DFT results

r2SCAN run on Al₃CuZr₁₂ in P4/mmm finished: stiffness coefficient c11 = 149 GPa, stiffness coefficient c12 = 77.5 GPa, stiffness coefficient c13 = 78.0 GPa, stiffness coefficient c33 = 147 GPa, stiffness coefficient c44 = 59.1 GPa, stiffness coefficient c66 = 62.4 GPa
r2SCAN + SOC run on ScVO₄ (scandium vanadate) in Cmcm finished: bandgap (r2SCAN, SOC included) = 3.44 eV [lab value: ScVO4 (I41/amd): optical gap 3.49 eV (77 K, lowest band of the luminescence excitation spectrum)]